{"formula": "CuRuO3", "sg": "Im-3", "xc": "r2SCAN+U", "calculated bandgap [eV]": 0.00}
{"formula": "K2U3O8(TeO3)2", "sg": "P-1", "xc": "HSE06 hybrid DFT", "calculated bandgap [eV]": 3.87}
{"formula": "Sr3C3H2", "sg": "Cmcm, #63", "xc": "HSE06 hybrid DFT", "calculated bandgap [eV]": 1.54}
{"formula": "PbAl2SiO6", "sg": "C2/c, #15", "xc": "r2SCAN meta-GGA", "calculated bandgap [eV]": 4.39}
{"formula": "Ca3Bi2", "sg": "P-3m1, #164", "xc": "HSE06 hybrid DFT", "calculated bandgap [eV]": 1.01}
{"formula": "Tl3PS4", "sg": "Pnma", "xc": "HSE06 hybrid DFT", "calculated bandgap [eV]": 2.63, "expt.": "band gap = 2.0 eV (from S K emission and absorption edges, error 0.2 eV, X-ray emission and absorption)"}
{"formula": "Nd3BiO4Cl4", "sg": "Pmm2, #25", "xc": "r2SCAN meta-GGA", "remark": "4f levels left out", "calculated bandgap [eV]": 4.25}
{"formula": "CaAg3Sb2", "sg": "Immm, #71", "xc": "r2SCAN meta-GGA", "calculated bandgap [eV]": 0.00}
{"formula": "Ba2Mn2S5", "sg": "P4/mmm, #123", "xc": "HSE06 hybrid DFT", "calculated bandgap [eV]": 0.00}
{"formula": "C20H24As2Cl2O4S4", "sg": "P-1, #2", "xc": "HSE06 hybrid DFT", "calculated bandgap [eV]": 3.26}
{"formula": "Ca3Ga2Si", "sg": "Pnma, #62", "xc": "r2SCAN meta-GGA", "calculated bandgap [eV]": 0.00}
{"formula": "K5BrCl4", "sg": "R-3m", "xc": "HSE06 hybrid DFT", "calculated bandgap [eV]": 5.89}
{"formula": "La6CoSn2", "sg": "Fm-3m", "xc": "r2SCAN meta-GGA", "calculated bandgap [eV]": 0.00}
{"formula": "NaMnBrCl2", "sg": "Cmcm", "xc": "HSE06 hybrid DFT", "calculated bandgap [eV]": 4.80}
{"formula": "C2H10N2O6P2Zn2", "sg": "P2_1/c, #14", "xc": "HSE06 hybrid DFT", "calculated bandgap [eV]": 7.10}
{"formula": "NASICON-type NaTi2(PO4)3", "xc": "HSE06 hybrid DFT", "calculated bandgap [eV]": 4.27}
{"formula": "TaMoSe4", "sg": "P-6m2", "xc": "r2SCAN+rVV10", "calculated bandgap [eV]": 0.00}
{"formula": "SrCuCr2O8", "sg": "P-1", "xc": "HSE06 hybrid DFT", "calculated bandgap [eV]": 3.16}
{"formula": "Rb3YPu2S6", "sg": "C2/m, #12", "xc": "HSE06 hybrid DFT", "calculated bandgap [eV]": 2.65}
{"formula": "ZnHfN2", "sg": "P3m1, #156", "xc": "GW (G0W0 from r2SCAN)", "calculated bandgap [eV]": 3.37}
{"formula": "K2Tl2OsO6", "sg": "C2/m, #12", "xc": "r2SCAN meta-GGA", "calculated bandgap [eV]": 0.67}
{"formula": "Nb2Ni2Sn", "sg": "Cmmm, #65", "xc": "r2SCAN meta-GGA", "calculated bandgap [eV]": 0.00}
{"formula": "tetragonal LaSeF", "xc": "HSE06 hybrid DFT", "calculated bandgap [eV]": 1.99, "expt.": "band gap = 2.2 eV"}
{"formula": "Ba3NiON2", "sg": "P4/mmm, #123", "xc": "HSE06 hybrid DFT", "calculated bandgap [eV]": 1.96}
{"formula": "AgRh(PO4)2", "sg": "P-1, #2", "xc": "r2SCAN meta-GGA", "calculated bandgap [eV]": 0.00}
{"formula": "Sr9Co2Mn5O21", "sg": "C2/c, #15", "xc": "HSE06 hybrid DFT", "calculated bandgap [eV]": 3.49}
{"formula": "CaY2AlO", "sg": "P4/mmm", "xc": "r2SCAN meta-GGA", "calculated bandgap [eV]": 0.00}
{"formula": "Sr2Ag3In4Ga", "sg": "P-4m2, #115", "xc": "r2SCAN meta-GGA", "calculated bandgap [eV]": 0.00}
{"formula": "Pd6Cu2Zn", "sg": "C2/m, #12", "xc": "r2SCAN meta-GGA", "calculated bandgap [eV]": 0.00}
{"formula": "Pb2PtPuO6", "sg": "C2/m, #12", "xc": "HSE06 hybrid DFT", "calculated bandgap [eV]": 1.41}
{"formula": "CsCoPdF6", "sg": "Imma, #74", "xc": "HSE06 hybrid DFT", "calculated bandgap [eV]": 1.94}
{"formula": "Li3LaSm2Se6", "sg": "C2/m, #12", "xc": "r2SCAN meta-GGA", "remark": "4f levels left out", "calculated bandgap [eV]": 1.93}